DFT results

PbHfO3 (C2/m), (110) surface, 14.9 Å film | HSE06 | theoretical lowest direct bandgap: 3.717 eV; vs experimental value: bulk PbHfO3 (perovskite, Pbam): band gap = 3.4 eV (optical measurement)
CsInBr3(001) (P-1), 8.7 Å thick layer | sX-LDA | theoretical lowest direct bandgap: 3.498 eV